Calculated properties

Formula; Space group; System; Functional; Remark; Result; measured
SnSb2Te4; -; two-dimensional (2D) nanosheet; DFT-LDA; -; E_f -0.1 eV/atom; -
wurtzite ZnSe; P63mc; -; SevenNet-0 (machine-learned potential); without LO-TO splitting; highest optical phonon frequency at Γ 196 cm^-1; ZnSe (zinc blende, F-43m): highest zone-centre phonon = 205 cm⁻¹ (powder, 300 K, Raman scattering)
rhombohedral SiSn; #160; -; DFT (PBE); -; mean atomic volume 28 Å^3/atom; -
hexagonal Ru9Rh; #187; biaxially strained by -1.2% in the (0001) plane; DFT (PBEsol); -; "density of states within about 0.2 eV of the Fermi energy 0.803 states/eV per atom; ΔE vs. the undeformed cell 8.878 meV per atom; half-trace of the in-plane stress tensor (compression negative) -9.272 GPa"; -
Ga4As3Bi; Pmm2; +1.5% biaxial strain in the (001) plane; SevenNet-0 (machine-learned potential); -; "ΔE vs. the undeformed cell 2.053 meV per atom; half-trace of the in-plane stress tensor (compression negative) 0.837 GPa"; -
rhombohedral Pb3Ge3WO12; #146; +2% biaxial strain parallel to (0001), zero out-of-plane strain; PBE0@PBE; -; calculated bandgap energy 5.8 eV; -
Au2HfS3; Cc; -; DFT (PBE); -; harmonic average of the effective mass of holes over crystal directions 1.102 mₑ; -
orthorhombic ScGaAlN3; #44; biaxially strained by +2% in the (001) plane; DFT-LDA; -; "ΔE vs. the undeformed cell 12.17 meV per atom; half-trace of the in-plane stress tensor (compression negative) 10.54 GPa"; -
orthorhombic TaNbO5; #31; -; DFT-LDA; -; mean atomic volume 14 Å^3/atom; -
orthorhombic PdAuSn8; #21; -; DFT (PBEsol); -; "lattice parameter along the a axis 6.463 Å; lattice parameter b 11.51 Å; c 6.499 Å; ρ_calc 8.608 g/cc; avg. NN distance rNN 2.794 Å; minimum distance from Pd to its nearest neighbors 2.782 Å"; -
rhombohedral Ga5PAsSb3; #160; -; DFT (PBEsol); -; E_f -0.2 eV/atom; -
rhombohedral RbKSn2O3; #166; -; HSE06@PBE; -; calculated direct band gap 1.625 eV; -
cubic Ti2GaS4; #227; pressurized to 9 GPa; DFT (PBEsol); doubtful; mean atomic volume 17 Å^3/atom; -
hexagonal Ta4NbVN6; #174; pressurized to 2.5 GPa; DFT (PBEsol); -; density of states within about 0.4 eV of the Fermi energy 0.190 states/eV per atom; -
trigonal CrFeCN; #156; biaxially strained by -0.8% in the (0001) plane; DFT (PBE); -; net magnetization 0.6 μB per atom; -
SmMn2AlAs; I4mm; -; SevenNet-0 (machine-learned potential); -; E_f -0.5 eV/atom; -
trigonal Ag2Sn3; #164; uniaxially strained by -2% along [11-20]; PET-OMat-S (machine-learned potential); doubtful: it relaxed to a cell whose proportions differ from the given one's by over 8%; "ΔE vs. the undeformed cell 0.076 meV per atom; longitudinal stress in uniaxial tension (+) or compression (−) -0.011 GPa"; -
tetragonal CrNi4; #87; -; SevenNet-0 (machine-learned potential); -; K0 191 GPa; -
rhombohedral MgZn3S3Se; #160; -; DFT (PBEsol); -; harmonic average of the effective mass of holes over crystal directions 0.375 mₑ; -
monoclinic HfSi2N4; #11; -; GFN1-xTB (tight binding); -; mean atomic volume 13 Å^3/atom; -
β-Y2Si2O7; C2/m; -0.8% biaxial strain in the (100) plane; MACE-MPA-0+D3(BJ) (machine-learned potential); -; mean atomic volume 13 Å^3/atom; unstrained Y2Si2O7 (C2/m): volume = 12.91 Å³/atom (100 K, diffraction)
orthorhombic TaRe; #65; -; DFT-LDA; -; "density of states within about 0.2 eV of the Fermi energy 0.527 states/eV per atom; average vF 7.030 10⁵ m/s"; -
AlNbO4; Imm2; +1% biaxial strain in the (001) plane; DFT-LDA; doubtful; electron effective mass 1.49 mₑ; -
hexagonal Ru7B3; #186; biaxially strained by -1% in the (10-10) plane; r2SCAN meta-GGA; -; "c 4.663 Å; ρ_calc 10.91 g/cc; avg. NN distance rNN 2.126 Å; minimum distance from Ru to its nearest neighbors 2.111 Å; first-shell Ru bond distance (max.) 2.204 Å; strain along the (10-10) plane normal 0.986 %"; "unstrained Ru7B3 (D10_2 (Fe3Th7 type), P63mc): a = 7.465, c = 4.715 Å; unstrained Ru7B3 (P63mc): density = 10.789 g/cm³ (X-ray)"